{"compound": "Ti₃HfC₄", "space_group": "C2/m, monoclinic", "method": "PBE", "density of states within about 0.2 eV of the Fermi level [states/eV per atom]": 0.148}
{"compound": "low cristobalite (silica)", "system": "under 4 GPa pressure", "method": "PBEsol", "volume [Å³/atom]": 12.1, "lab value": "SiO2 (P41212) at ambient pressure: volume 14.40 Å³/atom (338 K, diffraction)"}
{"compound": "Ga₂Al₂SiO₈", "space_group": "C2/m, monoclinic", "system": "under uniaxial strain of -0.8% in the [100] direction", "method": "PBEsol", "mean electron effective mass [m_e]": 0.38}
{"compound": "cubic cesium antimonide", "space_group": "Fm-3m, cubic", "method": "LDA", "mean electron effective mass [m_e]": 0.39}
{"compound": "P₄O₃S₃", "space_group": "C2, monoclinic", "method": "PBE+D3", "volume [Å³/atom]": 19.3}
{"compound": "WMoS₃Se", "space_group": "P3m1, trigonal", "method": "LDA", "calculated band gap [eV]": 0.67}
{"compound": "Al₂CoTi", "space_group": "Pmmm, orthorhombic", "system": "lattice fixed to that of TiCoCu₂", "method": "PBE", "mean distance to the nearest neighbour [Å]": 2.412, "mean distance from the Al site to its 12 nearest neighbours [Å]": 2.612}
{"compound": "LaScO₃ (lanthanum scandate)", "space_group": "P3m1, trigonal", "system": "under 8 GPa pressure", "method": "r²SCAN", "remark": "doubtful", "hole mass (harmonic mean over directions) [m_e]": 2.179}
{"compound": "WSnO₅", "space_group": "Pm, monoclinic", "system": "under biaxial strain of -0.75% in the (001) plane", "method": "PBEsol", "volume [Å³/atom]": 13.5}
{"compound": "TaWMoP3", "space_group": "Cm", "method": "PBE", "density of states within about 0.2 eV of the Fermi level [states/eV per atom]": 0.504}
{"compound": "Hf₂ZnMgO₆", "space_group": "R3, rhombohedral", "system": "under biaxial strain of -1.6% in the (0001) plane", "method": "r²SCAN", "mean electron effective mass [m_e]": 1.56}
{"compound": "IrMn₄Li₇O₁₂", "space_group": "C2, monoclinic", "method": "LDA", "net magnetic moment [μB/atom]": 0.58}
{"compound": "WC-type MoN", "space_group": "P-6m2", "method": "PET-MAD-S 1.6 (machine-learned potential)", "volume [Å³/atom]": 10.1, "lab value": "MoN (P63mc): volume 10.01 Å³/atom (diffraction)"}
{"compound": "PtRhO₄", "space_group": "Pmmm, orthorhombic", "system": "under biaxial strain of +1.2% in the (001) plane", "method": "SevenNet-0 (machine-learned potential)", "energy relative to the unstrained cell [meV/atom]": 5.206, "mean in-plane stress, positive in tension [GPa]": 6.138}
{"compound": "rutile WO2", "space_group": "P42/mnm", "method": "LAK", "remark": "doubtful: it includes the strain energy of another functional's geometry", "formation energy [eV/atom]": -2.00, "lab value": "WO2 (P21/c): formation enthalpy -589.6 kJ/mol (298 K, Kubaschewski thermochemical tables)"}
{"compound": "FeCsBr₄", "space_group": "P4/mmm, tetragonal", "system": "lattice fixed to that of RbFeBr₄", "method": "r²SCAN", "mean distance to the nearest neighbour [Å]": 2.747, "mean distance from the Cs site to its 8 nearest neighbours [Å]": 3.954}
{"compound": "CrMnKF₆", "space_group": "Imma, orthorhombic", "method": "r²SCAN", "net magnetic moment [μB/atom]": 0.89}
{"compound": "monoclinic HfO2", "space_group": "P21/c", "system": "+2.4% biaxial strain in the (001) plane", "method": "r2SCAN+rVV10", "calculated band gap [eV]": 4.49, "lab value": "unstrained HfO2 (monoclinic, P21/c): band gap 5.7 eV"}
{"compound": "AlGaIn₂N₄", "space_group": "I-4, tetragonal", "system": "under biaxial strain of +1.5% in the (001) plane", "method": "PBEsol", "remark": "doubtful", "mean electronic relative permittivity": 7.010, "long-wavelength refractive index (mean over directions)": 2.648}
{"compound": "NiK₂As₂O₇", "space_group": "P2₁2₁2, orthorhombic", "method": "PBE+U", "net magnetic moment [μB/atom]": 0.17}
{"compound": "B₂NP", "space_group": "P-6m2, hexagonal", "method": "LDA", "calculated smallest direct gap [eV]": 0.486}
{"compound": "Ni₂RuTiSi₈", "space_group": "P2/m, monoclinic", "system": "under 6 GPa pressure", "method": "PBEsol", "density of states within about 0.4 eV of the Fermi level [states/eV per atom]": 0.297}
{"compound": "Nb₂KRbO₆", "space_group": "P4/mmm, tetragonal", "system": "under uniaxial strain of -1.6% in the [001] direction", "method": "PBEsol", "remark": "doubtful", "hole mass (harmonic mean over directions) [m_e]": 1.417}
{"compound": "Pt₂PdCoGe₂Si₂", "space_group": "I4mm, tetragonal", "system": "biaxially strained by +1.5% in the (001) plane, cell otherwise fixed", "method": "PW91", "density of states within about 0.2 eV of the Fermi level [states/eV per atom]": 0.220}
{"compound": "Mo₄Hf₈CN₃", "space_group": "P-3m1, trigonal", "method": "PBE", "density of states within about 0.4 eV of the Fermi level [states/eV per atom]": 0.868}
{"compound": "VSi₃", "space_group": "Pm-3n, cubic", "system": "lattice fixed to that of VGe₃", "method": "r²SCAN", "net magnetic moment [μB/atom]": 0.40}
{"compound": "AlInN₂", "space_group": "P3m1, trigonal", "system": "under uniaxial strain of -1% in the [0001] direction", "method": "PBE", "volume [Å³/atom]": 13.2}
{"compound": "ZrTiO₄", "space_group": "Cmmm, orthorhombic", "method": "GW (G₀W₀@PBE)", "calculated smallest direct gap [eV]": 3.749, "lab value": "ZrTiO4 (alloy, Pbcn): band gap 3.65 eV (diffuse reflectance at room temperature)"}
{"compound": "Li₂NaF₃", "space_group": "Immm, orthorhombic", "system": "under 4.5 GPa pressure", "method": "SevenNet-l3i5 (machine-learned potential)", "volume [Å³/atom]": 9.4}
{"compound": "AgMo₅", "space_group": "P2/m, monoclinic", "system": "under uniaxial strain of +2% in the [001] direction", "method": "PBE", "volume [Å³/atom]": 16.2}
{"compound": "CuGaCl4", "space_group": "Cmmm", "system": "at 2 GPa", "method": "PBEsol", "volume [Å³/atom]": 19.3, "lab value": "CuGaCl4 (P-42c) at ambient pressure: volume 24.90 Å³/atom (288 K, diffraction)"}
{"compound": "AlAuCaLi", "space_group": "F-43m, cubic", "method": "SevenNet-l3i5 (machine-learned potential)", "bulk modulus [GPa]": 51}